First-principles data

Ta2VO6 (space group P-31m); HSE12s; calculated electronic band gap: 2.4 eV
(101) tetragonal GaRhSr surface (space group P4/nmm), 7.5 Å thick film; HSE; calculated electronic band gap: 0.0 eV
(001) monoclinic lead(II) selenate surface (space group P21/c), 10.5 Å thick film; HISS+SOC; calculated electronic band gap: 5.4 eV [lab value: bulk PbSeO4 (P21/c): band gap 4.3 eV (powder, diffuse reflectance)]
orthorhombic CrMo3W5 (space group Imm2); GGA-PBEsol; calculated electronic band gap: 0.0 eV
(110) double perovskite Ba2CdO6Te surface, 5.9 Å thick film; HISS+SOC; calculated electronic band gap: 3.2 eV [lab value: bulk Ba2CdO6Te (I4/m): band gap 3.3 eV (powder, diffuse reflectance)]
orthorhombic In5TaTi6 (space group Cmmm); r²SCAN+D3(BJ); calculated electronic band gap: 0.0 eV
NiO2 (space group R-3m), sheet, 1 layer; r²SCAN+D3(BJ); calculated electronic band gap: 1.8 eV
cubic F6HgKLiRb (space group F-43m); r²SCAN; calculated electronic band gap: 0.0 eV
RbAlSe2 (space group Ama2); AK13; calculated electronic band gap: 4.8 eV
(010) orthorhombic Mg2Pd3Pt surface (space group Cmmm), 6.1 Å thick film; HSEsol; calculated electronic band gap: 0.0 eV
tetragonal CdHg2S4Zn (space group I-42m); HISS+SOC; calculated electronic band gap: 1.8 eV
Mo4S5Se2Te (space group Pm); DFT-LDA; calculated electronic band gap: 0.9 eV